Simulation summary

| Compound | Space group | System | Functional | Remark | Largest local spin magnetic moment μ_spin [μB] | observed |
|---|---|---|---|---|---|---|
| BiMnCuSe₃ | P2₁/m | (010) facet, 3.9 Å film | r²SCAN | not the ground state | 4.415 | - |
| VHfS₂Se₂ | Cm | - | HSE06+D3(BJ) | - | 1.525 | - |
| 1T-NiLi₂O₂ | - | - | LDA (VWN) | - | 1.510 | - |
| NiBaSe₂O₈ | R3̄ | - | r2SCAN+rVV10 | - | 1.711 | - |
| Ba₃As₂O₈ | R3̄m | point defect H_O (2-fold site), 1 in 16 | r²SCAN | doubtful: differences from other cells or methods may come from unequal k-meshes, smearings or other settings | 0.183 | - |
| thortveitite-type V₂Mn₂O₇ | - | - | r2SCAN+rVV10 | - | 4.159 | V2Mn2O7 (alpha, triclinic, P-1): ordered moment = 5.19 μB (single crystal, for Mn, 4 K, single-crystal neutron diffraction refinement) |
| FeZrBa₂O₆ | Fm3̄m | - | HSE | doubtful: the run may have ended in a false, metastable or unconverged electronic or spin state | 1.962 | - |
| Li6CoO4 | P42/nmc | - | LDA+U | - | 2.536 | - |
| In2MnNiO6 | P21/c | (010) surface, 10.6 Å film | vdW-DF2 | - | 2.761 | - |
| CeMg | Pm3̄m | - | PBEsol+SOC | doubtful | 0.378 | ordered moment = 1.85 μB (CsCl type, for Ce, 4.2 K) |
| FeCa₄O₅ | I4/m | - | TASK | - | 3.732 | - |
| VCoO₄ | C2/m | (001) facet, 5.9 Å film | HISS | - | 1.873 | - |
| elpasolite FeNaCs₂Cl₆ | - | - | GGA-PBEsol | - | 3.900 | ordered moment = 3.4 μB (for Fe, 1.5 K, neutron powder diffraction) |
| Mo₂TlO₂Cl₇ | P1̄ | neutral point defect Moᵢ, 24-atom cell | GGA-PBEsol | doubtful: the result may have an error that comes from the set-up or the analysis | 1.488 | - |
| Ca2MnO3 | P-3m1 | In substituting for Mn, 1 in 4 | GGA-PBEsol | - | 4.280 | - |
| In₅P₂As₃ | Cm | neutral point defect V_In (site 5 of 5), 30-atom cell | PBE0-1/3 | - | 0.317 | - |